DFT results

vulcanite copper monotelluride was studied in DFT-LDA, where its volume per atom equals 22.1 Å³ per atom. In experiments on it, the volume is 22.45 Å³/atom (diffraction). Au3Li (Pm-3m) was studied in DFT (PBEsol), where its volume per atom equals 15.8 Å³ per atom. Experiment gives it a volume of 15.68 Å³/atom (diffraction). indium antimonide (InSb) was studied in DFT (PBEsol), where its volume per atom equals 34.7 Å³ per atom. Measurements on it find a volume of 33.85 Å³/atom (diffraction). cesium chloride (CsCl) (Pm-3m, #221) was studied in DFT-LDA, where its volume per atom equals 31.4 Å³ per atom. Measurements on it find a volume of 34.84 Å³/atom (diffraction). delta′-niobium nitride was studied in PET-OMat-S (machine-learned potential), where its volume per atom equals 10.9 Å³ per atom. Experiment gives NbN (P63/mmc) a volume of 10.55 Å³/atom (diffraction). Within MACE-MPA-0 (machine-learned potential), NiCoFe2 (Pmmm, #47) is found to have a volume per atom of 11.5 Å³ per atom. Ga2Al2PSb3 (P-4m2) was studied in DFT (PBEsol), where its volume per atom equals 26.7 Å³ per atom. Within DFT (PBE), Pb3S2Se (I4/mmm, #139) is found to have a volume per atom of 28.1 Å³ per atom. Within PBEsol+D3, RbCsS3 (Cmc21, #36) is found to have a volume per atom of 29.1 Å³ per atom. Within PET-OMat-S (machine-learned potential), Ta6NbHfSi8 (Amm2, #38) is found to have a volume per atom of 16.3 Å³ per atom. Ag2Ga2SeS3 (C2) was studied in MACE-MPA-0 (machine-learned potential), where its volume per atom equals 23.1 Å³ per atom. Zn3Mg3Te2Se4 (Cm, #8) was studied in PET-OMat-S+D3(BJ) (machine-learned potential), where its volume per atom equals 26.2 Å³ per atom. CSi3 (Cm) was studied in GFN1-xTB (tight binding), where its volume per atom equals 16.2 Å³ per atom. Within r2SCAN meta-GGA, silver tantalate (AgTaO3) (R-3c, #167) is found to have a volume per atom of 12.1 Å³ per atom. In the lab, AgTaO3 (R3c) shows a volume of 12.10 Å³/atom (diffraction). Zn3S2Se (Cm, #8) was studied in Stillinger-Weber (force field), where its volume per atom equals 21.0 Å³ per atom. Within PET-OMAD-S (machine-learned potential), HfZrC2 (P4/nmm) is found to have a volume per atom of 12.5 Å³ per atom. NbTaScLaO8 (C2, #5) was studied in MACE-MPA-0 (machine-learned potential), where its volume per atom equals 12.8 Å³ per atom. Within DFT (PBE), AlInN2 (Pmn21, #31) is found to have a volume per atom of 13.1 Å³ per atom. Within DFT (PBEsol), niobium (Nb) is found to have a volume per atom of 17.5 Å³ per atom. Measurements on it find a volume of 17.98 Å³/atom (diffraction). wurtzite zinc telluride (P63mc, #186) was studied in DFT (PBE), where its volume per atom equals 29.3 Å³ per atom. Experimentally, ZnTe (P63mc) has a volume of 27.59 Å³/atom (diffraction). Hf2ZrSnTi4O16 (C2) was studied in r2SCAN meta-GGA, where its volume per atom equals 10.7 Å³ per atom. Within SevenNet-l3i5 (machine-learned potential), vacancy-ordered double perovskite Rb2SnBr6 (Fm-3m) is found to have a volume per atom of 36.8 Å³ per atom. NbTa2Li6O6 (P-31m, #162) was studied in DFT (PBEsol), where its volume per atom equals 8.9 Å³ per atom. lead(II) bromide (PbBr2) (P63mc, #186) was studied in DFT-LDA, where its volume per atom equals 32.6 Å³ per atom. In experiments on PbBr2 (Pnma), the volume is 30.32 Å³/atom (diffraction).